Calculated properties

TiNbAl₆ (space group Cmme), pressure: 8 GPa / r2SCAN / a-axis lattice constant: 5.310 Å / b-axis lattice constant: 8.406 Å / length of lattice vector c: 10.62 Å / theoretical density: 4.241 g/cm3 / mean nearest-neighbour (NN) spacing: 2.643 Å / shortest Al–neighbor distance in the first coordination shell: 2.628 Å
CsZn4As3 (space group P4/mmm) / MS1 / mean density of states in a window of roughly ±0.2 eV centred on EF: 0.058 states/eV per atom
MgLi₂SiS₄ (space group Ama2) / WC (remark: doubtful: it includes the strain energy of another functional's geometry) / enthalpy of formation: -0.99 eV per atom
Y₃GaO₆ (space group Cmc2₁), (001)-plane biaxial strain: -1% / HSE06 / calculated lowest direct band-gap energy E_dir: 5.735 eV / E_strain: 2.583 meV/atom / mean in-plane stress (negative in compression): -2.967 GPa [experiment: unstrained Y3GaO6 (Cmc21): band gap = 5.49 eV (powder, UV-visible absorption)]
Ga₃Al₄P₆As (space group R3m), (0001)-plane biaxial strain: +2.4% / GW (G₀W₀@r2SCAN) / calculated band gap: 2.01 eV
ZnB₂GeN₄ (space group I-42m) / PET-OMat-S (machine-learned potential) / elastic constant C44: 188.6 GPa / Hill-averaged Poisson ratio: 0.232 / longitudinal sound speed in the polycrystalline material: 9.320 km s⁻¹ / transverse wave speed cT in a polycrystalline solid: 5.505 km s⁻¹ / elastic Debye temperature θD: 889.8 K
SnBrI (space group Pnma) / HSE06 (remark: doubtful) / electron effective mass m*: 0.44 m_0
Nb₅Mo (space group P4/mmm), +1.8% shear, axes [001] and [110] / r2SCAN / mean nearest-neighbour (NN) spacing: 2.788 Å / shortest Mo–neighbor distance in the first coordination shell: 2.758 Å / longest Mo–neighbour distance in the first coordination sphere: 2.828 Å
BiTaSe₄ (space group C2/m) / HSE06+D3(BJ) (remark: doubtful: it includes the strain energy of another functional's geometry) / enthalpy of formation: -0.55 eV per atom
Nb₄Se₃S₅ (space group P3m1) / rVV10 / bulk modulus B0: 44 GPa
BaRu₂BiP (space group I4mm) / HSE06 / enthalpy of formation: -0.67 eV per atom
Mn₆PtAl (space group Pm-3) / PBEsol / enthalpy of formation: -0.05 eV per atom